Computed values

According to PBEsol, rhombohedral MnB2ZrO6 in R-3 (remark: doubtful) has a hole effective mass (harmonic mean over directions) of 1.644 m_0.
According to PBE, trigonal Ba2GeVS6 in P-3m1 has a net magnetic moment μ of 0.1 Bohr magnetons per atom.
As measured, FeCl2 (rhombohedral, R-3m) has an ordered moment of 4.5 μB (for Fe, neutron diffraction). According to PBEsol, monoclinic FeCl2 in C2/m (remark: not the ground state) has a maximum spin magnetic moment on a single atom of 3.353 μ_B.
According to r2SCAN, monoclinic HfSnO4 in P21/c (remark: doubtful: it includes the strain energy of another functional's geometry) has a ΔH_f of -2.9 eV/atom.
At the HSE06@PBE level, trigonal ordered InP0.5As0.5 in P3m1 shows a calculated band gap of 0.7 eV.
According to GFN1-xTB (tight binding), hexagonal W2MoNbS8 in P-6m2 has a mean density of states in a window of roughly ±0.4 eV centred on E_F of 0.240 states/eV per atom, a G_VRH of 27.10 GPa, a Young's modulus (Voigt–Reuss–Hill average) of 70.42 GPa, a C11 of 167.4 GPa, a C12 of 40.17 GPa and a C13 of 14.04 GPa.
According to revPBE, Pt2Cu3Al5 in P4/mmm (-0.75% biaxial strain in the (001) plane) (remark: doubtful) has a mean density of states in a window of roughly ±0.2 eV centred on E_F of 0.282 states/eV per atom.
According to r2SCAN, 2H-Si0.5Ge0.5 (+1.2% biaxial strain in the (0001) plane) has a unit cell dimension a of 3.950 Å, a unit-cell edge length c of 6.434 Å, a ρ_calc of 3.847 g cm⁻³, an average distance from each atom to its closest neighbor of 2.417 Å, a d_min(Si–first shell) of 2.417 Å and a maximum first-shell bond length around silicon of 2.418 Å.
Experimentally, FeB (Pnma) has an ordered moment of 1.1 μB (for Fe, 4 K, magnetisation). According to MS2, β-FeB in Pnma has a mean density of states in a window of roughly ±0.2 eV centred on E_F of 0.551 states/eV per atom, a spin polarization P close to the Fermi level of -60.23 % and a maximum spin magnetic moment on a single atom of 1.230 μ_B.
According to PBEsol, rhombohedral GaAlAsSb in R3m (+1% uniaxial strain along [0001]) has a volume per atom of 26 Å3/atom.
At the GLLB-SC level, InGaO3 in R-3 (-1.2% biaxial strain in the (0001) plane) shows a hole effective mass (harmonic mean over directions) of 1.766 m_0.
In the lab, Fe0.5Ni0.5 (alloy, Fm-3m) shows an ordered moment of 2.6 μB (for Fe, neutron diffraction and magnetometry). At the SCAN level, L10 FeNi shows a mean density of states in a window of roughly ±0.2 eV centred on E_F of 0.576 states/eV per atom, a mean carrier speed at the Fermi energy of 5.470 10⁵ m/s, a spin polarization P close to the Fermi level of -54.63 % and a maximum spin magnetic moment on a single atom of 2.871 μ_B.
At the PBE level, monoclinic YSc6InN8 in C2/m (at 12 GPa) shows a calculated band gap of 0.3 eV.
According to revPBE, orthorhombic PtNiSi2 in Pmn21 (-1.6% biaxial strain in the (100) plane) has a mean density of states in a window of roughly ±0.2 eV centred on E_F of 0.274 states/eV per atom.
At the PBEsol level, cubic Ba2ZrPbO6 in Fm-3m (-3% biaxial strain in the (001) plane, other dimensions held) shows a calculated smallest direct gap of 2.664 eV.
According to PBEsol, Pb3CdTe4 in Imma (-2.4% biaxial strain in the (100) plane) has a volume per atom of 31 Å3/atom.
According to EAM (force field), orthorhombic Pt2AuAg in Pmm2 has a G_VRH of 48.31 GPa, a Young's modulus (Voigt–Reuss–Hill average) of 134.4 GPa, an isotropic Poisson ratio (VRH) of 0.391, a polycrystalline longitudinal sound velocity of 3.834 km s⁻¹, a transverse acoustic velocity v_T in polycrystalline form of 1.623 km s⁻¹ and a Debye temperature from elastic constants of 218.1 K.
According to PET-OMat-S (machine-learned potential), orthorhombic ScInGaN3 in Imm2 (+2.4% biaxial strain in the (001) plane) has an E_strain of 7.640 meV/atom and a ⟨σ_∥⟩ (tension positive) of 3.534 GPa.
Measurements on unstrained HfO2 (monoclinic, P21/c) find a band gap of 5.8 eV. According to vdW-DF-cx, HfO2 in P42/nmc (+2% biaxial strain in the (001) plane) has a calculated band gap of 4.2 eV.
At the PBE level, cubic LuNiCd3 in Pm-3m shows a maximum spin magnetic moment on a single atom of 0.000 μ_B.
At the LAK level, monoclinic ordered WSi0.5Ge0.5 in C2/m shows a ΔH_f of 0.5 eV/atom.
At the PBE level, orthorhombic RuCo in Cmmm shows a ΔH_f of 0.4 eV/atom.
According to PBE+U, tetragonal AgCoRhF6 in P42nm has a unit cell dimension a of 5.013 Å and a unit-cell edge length c of 9.917 Å.
At the PBE+D3(BJ) level, monoclinic WMoS2Se2 in Cm shows a volume per atom of 19 Å3/atom.